Simulation summary

Formula, Space group, System, Theory, V/N [Å3/atom], measured
SnGeSi2O8, C2, -, r2SCAN, 15.1, -
yttria (Y2O3), R-3c, +1.5% equibiaxial strain in (0001), PET-OMAD-S (machine-learned potential), 14.5, unstrained Y2O3 (Ia-3): volume 14.81 Å³/atom (diffraction)
ordered Sn0.5Ge0.5O2, Pmn2_1, +0.5% [100] uniaxial strain, PBE, 11.1, -
AlInNSb, R3m, +1% equibiaxial strain in (0001), LDA, 21.1, -